DFT results

compound & symmetry & system & method & remark & result & measured \\
\hline
trigonal Li$_3$TbBi$_2$ & P-3m1, trigonal & - & r2SCAN meta-GGA & - & heat of formation -0.8 eV atom⁻¹ & - \\
monoclinic Y$_2$ScAlO$_6$ & P2$_1$/c, monoclinic & - & DFT-LDA & doubtful: it includes the strain energy of another functional's geometry & heat of formation -3.9 eV atom⁻¹ & - \\
RuAl2 & Fddd & In substituting for Ru, 1 in 8 & r2SCAN+rVV10 & - & substitution energy E$_{sub}$ 5.2 eV & - \\
rock-salt hafnium nitride & Fm-3m, cubic & - & MACE-MPA-0 (machine-learned potential) & - & speed of sound (longitudinal, polycrystalline) 5.757 km/s; speed of sound (shear waves, polycrystal) 3.061 km/s; θ$_D$ from the mean sound velocity 449.2 K & Debye temperature = 291 K (NaCl type, 298 K, diffraction, X-ray Debye-Waller factors) \\
zinc-blende indium nitride & - & Pd atom occupying an In lattice site, substituted fraction x = 1/16 & r2SCAN meta-GGA & - & unit-cell parameter a 4.991 Å; mean distance between the dopant and its 4 nearest neighbours 2.139 Å; volume change per atom -0.490 % & - \\
trigonal AlBNP & P3m1, trigonal & (11-20) facet, film thickness 7.9 Å & DFT-LDA & - & calculated E$_g$ 1.8 eV & - \\
L11 PtCu & - & Mg atom occupying a Pt lattice site, substituted fraction x = 1/16 & N12 & - & mean density of states in a window of roughly ±0.4 eV centred on E$_F$ 0.469 states/eV per atom & - \\
trigonal BaCa$_2$P$_2$ & P-3m1, trigonal & (10-11) facet, film thickness 3.6 Å & HSE06 hybrid DFT & - & ionisation energy 3.5 eV & - \\
orthorhombic K$_2$TaNbO$_6$ & Imm2, orthorhombic & - & DFT (PBEsol) & - & energy of mixing ΔE$_{mix}$ (reference states: KNbO$_3$ and KTaO$_3$, both in space group Amm2) 2.464 meV/atom & - \\
Zr2Ge & - & (100) film, about 10 Å thick & HISS & - & E$_{vac}$ − E$_F$ 3.7 eV & - \\
tetragonal MnFe$_4$Al$_3$ & P4/mmm, tetragonal & - & DFT (PBEsol) & - & unit-cell parameter a 2.805 Å; lattice parameter c 11.39 Å & - \\
orthorhombic Sr$_2$Ag$_3$InBi$_4$ & C222, orthorhombic & - & SOGGA & - & mean density of states in a window of roughly ±0.4 eV centred on E$_F$ 0.309 states/eV per atom & - \\
ScRhPt2 & P4/mmm & - & DFT (PBEsol) & - & mean density of states in a window of roughly ±0.4 eV centred on E$_F$ 0.775 states/eV per atom & - \\
monoclinic La$_2$PtSn$_2$ & C2/m, monoclinic & (010) facet, film thickness 4.6 Å & HSE06 hybrid DFT & - & mean density of states in a window of roughly ±0.2 eV centred on E$_F$ 0.486 states/eV per atom & - \\
orthorhombic YRhAuAg & Pmmm, orthorhombic & - & r2SCAN-L & doubtful & mean density of states in a window of roughly ±0.4 eV centred on E$_F$ 0.233 states/eV per atom & - \\
Pb5Sn3S8 & Pmm2 & - & r2SCAN meta-GGA & - & heat of formation -0.6 eV atom⁻¹ & - \\
tetragonal lanthanum vanadate & - & - & DFT (PBEsol) & - & V/N 15 Å^3/atom & LaVO4 (P21/c): volume = 13.91 Å³/atom (diffraction) \\
orthorhombic LaGa$_4$Al & Cmcm, orthorhombic & - & DFT (PBEsol) & - & V/N 20 Å^3/atom & - \\
MgHf2In3 & Cmmm & (100) surface, 8.3 Å film & r2SCAN meta-GGA & - & mean density of states in a window of roughly ±0.2 eV centred on E$_F$ 0.568 states/eV per atom & - \\
monoclinic CoFe$_2$Se$_4$ & C2/m, monoclinic & (010) facet, film thickness 8.7 Å & DFT (PBEsol) & - & avg. NN distance r$_{NN}$ 2.282 Å; film thickness measured between the outermost atomic centers 7.424 Å; shortest nearest-neighbor distance 2.217 Å & - \\
monoclinic Sc$_2$GeO$_5$ & C2/c, monoclinic & neutral vacancy on the Sc sublattice (site 3 of 3), simulation box of 48 atoms & PBEsol+SOC & - & net magnetic moment of the simulation cell (spin only) 2.997 μ_B; maximum local spin moment 0.622 μ_B; largest single-atom μ$_{orb}$ (magnitude) 0.005 μ_B & - \\
LaFeO3 & R-3c & - & DFT (PBEsol) & - & magnetic moment per atom 0.6 μB/atom & LaFeO3 (orthorhombic perovskite, Pnma): saturation moment per atom = 0.0088 μB (single crystal, in a saturating field, weak ferromagnetic moment of canted antiferromagnet, bulk) \\
orthorhombic CuMoO$_4$ (copper molybdate) & Cmcm, orthorhombic & neutral vacancy on the Mo sublattice, simulation box of 36 atoms & r2SCAN meta-GGA & - & average outward breathing displacement of the defect's nearest neighbours -0.200 Å; maximum host-atom displacement 0.778 Å & - \\
IrPtNi2Si4 & Pm & - & MACE-MPA-0 (machine-learned potential) & - & G$_{Hill}$ 75.52 GPa; E$_{VRH}$ 197.3 GPa; Poisson's ratio (Voigt–Reuss–Hill average) 0.306 & - \\
Mn3B2 & P4/mbm & (101) surface, 7.7 Å film & DFT (PBEsol) & - & mean density of states in a window of roughly ±0.2 eV centred on E$_F$ 0.904 states/eV per atom; spin polarization around the Fermi energy 14.32 %; maximum local spin moment 2.896 μ_B & - \\
Mg3Nb6O11 & P-3m1 & Ba substituting for Mg (6-fold site), 1 in 6 & evGW@r2SCAN & - & calculated widest DOS gap near the Fermi level E$_F$ 1.572 eV; calculated highest occupied to lowest unoccupied eigenvalue gap 1.572 eV & - \\
cubic Zn$_4$SeTe$_3$ & P-43m, cubic & neutral Te antisite on the Se site, simulation box of 32 atoms & RS-DDH & - & calculated widest DOS gap near the Fermi level E$_F$ 2.080 eV; calculated highest occupied to lowest unoccupied eigenvalue gap 2.080 eV & - \\
K7LiO4 & P-43m & - & MACE-MPA-0 (machine-learned potential) & doubtful: the cell and its end members may not have kept one structure & energy of mixing ΔE$_{mix}$ (reference states: Li$_2$O and K$_2$O, both in space group Fm-3m) 109.3 meV/atom & - \\
Ba4SrTe5 & R-3m & - & HSE06 hybrid DFT & - & calculated widest DOS gap near the Fermi level E$_F$ 2.334 eV; calculated highest occupied to lowest unoccupied eigenvalue gap 2.334 eV & - \\
cubic IrAsTe & P2$_1$3, cubic & neutral Ir antisite on the As site, 48-atom cell, μ$_i$ = μ$_i$(pure element) & MACE-MPA-0 (machine-learned potential) & - & energy of formation 3.0 eV & - \\
Sc3MnS6 & R3 & Zr substituting for Sc (site 1 of 3), 1 in 9 & r2SCAN meta-GGA & - & unit-cell parameter a 6.387 Å; lattice parameter c 17.47 Å; mean distance between the dopant and its 6 nearest neighbours 2.563 Å; volume change per atom 1.019 % & - \\
Tl2Cu2SnSe4 & Fmm2 & (110) surface, 4.0 Å film & SOGGA & - & calculated E$_g$ 1.0 eV & - \\